DFT results

Compound; Space group; Case; Functional; Remark; Result; lab value
CuGaW2O8; P2, no. 3; -; DFT (PBEsol); -; "cell length a 4.598 Å; b 5.634 Å; c 4.923 Å"; -
ordered RuGe0.5Si0.5; P21, no. 4; (001) facet, 9.7 Å film; DFT (PBE); -; "average nearest-neighbour interatomic distance 2.412 Å; slab thickness between the outermost nuclei 8.722 Å; shortest interatomic distance d_min 2.336 Å"; -
1T-tantalum(IV) sulfide; P-3m1, no. 164; freestanding sheet, 2 layers; PBE+D3(BJ); -; cleavage energy Ecl 0.61 J m-2; -
BaTiO3; Pm-3m; -; DFT (LDA); -; cell volume per atom 12.2 Å^3/atom; volume = 12.87 Å³/atom (diffraction)
HfWN2; P-6m2, no. 187; (11-20) facet, 5.9 Å film; DFT (PBE); -; calculated bandgap energy 0.00 eV; -
Bh CoPt; -; (11-20) facet, 6.7 Å film; DFT (PBE); -; calculated bandgap energy 0.00 eV; bulk CoPt (phase not stated): band gap = 0 eV (metallic, no gap)
cubic perovskite barium tin oxide; -; In atom occupying a Sn lattice site, 1 in 8; WC; doubtful: it includes the strain energy of another functional's geometry; substitution energy 1.77 eV; -
Ga2SbBi; R3m; (11-20) surface, 11.2 Å film; DFT (PBE); -; CBM depth below vacuum 4.14 eV; -
CoNiAl2; Imm2, no. 44; neutral Co monovacancy (site 3 of 3), 24-atom cell; DFT (PBE); -; "average DOS within approximately ±0.4 eV of the Fermi level 0.506 states/eV per atom; electron spin polarization in an energy window around EF 0.35 %; maximum site-projected spin moment 0.493 μ_B"; -
SnCSi6; R3m, no. 160; (11-20) facet, 3.8 Å film; PET-OMat-S (machine-learned potential); -; surface energy 0.81 J m-2; -
NaIn; Pm-3m, no. 221; -; DFT (PBE); doubtful; enthalpy of mixing ΔH_mix with respect to pure Im-3m sodium and Im-3m indium -80.32 meV/atom; -
LiZnP (lithium zinc phosphide); F-43m, no. 216; -; DFT (PBE); -; calculated bandgap energy 1.34 eV; band gap = 2.04 eV (direct)
NiAl2; P21/m; (010) surface, 7.0 Å film; optB88-vdW; -; work function 4.12 eV; -
HfMg; P-6m2, no. 187; (11-20) facet, 6.1 Å film; DFT (PBE); -; average DOS within approximately ±0.2 eV of the Fermi level 1.332 states/eV per atom; -
Zn6S2Se3Te; Pm, no. 6; -; MACE-MPA-0 (machine-learned potential); -; formation energy -0.69 eV per atom; -
InS (indium(II) sulfide); P63/mmc, no. 194; -; PBE0@PBE; doubtful: the k-mesh, or the interpolation on it, may be too coarse; calculated bandgap energy 2.28 eV; InS (Pnnm): band gap = 1.9 eV (single crystal, 300 K, optical measurements)
vacancy-ordered double perovskite caesium hexachloroplatinate; Fm-3m, no. 225; neutral Cs monovacancy, 36-atom cell; DFT (LDA); doubtful: the moment doesn't fit the electron count, so bands are partly filled on this k-mesh; "total magnetic moment per cell 0.652 μ_B; maximum site-projected spin moment 0.063 μ_B"; -
Ti2PtNiSi2; Pmc21, no. 26; (010) facet, 21.7 Å film; DFT (r2SCAN); -; calculated bandgap energy 0.00 eV; -
Al2GaP2As; Imm2, no. 44; (010) facet, 7.9 Å film; DFT (PBE); -; calculated lowest direct band-gap energy E_dir 1.702 eV; -
CaMgSi2O6 (calcium magnesium disilicate); R-3, no. 148; -; hybrid DFT (HSE06); -; calculated bandgap energy 7.03 eV; -
trirutile-type magnesium ditantalate; -; (001) facet, 13.8 Å film; MACE-MPA-0 (machine-learned potential); -; surface energy 1.80 J m-2; -
Pt; Fm-3m; -; DFT (r2SCAN); -; cell length a 3.943 Å; a = 3.92 Å (fcc)
AgSnSe2; R-3m; neutral Sn vacancy, 28-atom cell; DFT (PBEsol); -; average DOS within approximately ±0.4 eV of the Fermi level 0.371 states/eV per atom; -
CoAg; R-3m, no. 166; (11-20) facet, 9.5 Å film; DFT (PBE); -; surface energy 1.02 J m-2; -